Calculated properties

HfSb₂ (I4/mcm)
functional: vdW-DF-C09
mean atomic volume: 23.7 Å3/atom
measured: HfSb2 (Pnnm): volume 24.00 Å³/atom (diffraction)

ordered Cs₂AuSb₀.₅P₀.₅ (Amm2)
functional: LAK
mean atomic volume: 40.7 Å3/atom

ordered Cs₀.₂₅Rb₁.₇₅Te (Pm)
functional: SCAN+rVV10
mean atomic volume: 46.2 Å3/atom

Pd₂AgZn (Fm3̄m), pressurized to 16 GPa
functional: r2SCAN
mean atomic volume: 13.8 Å3/atom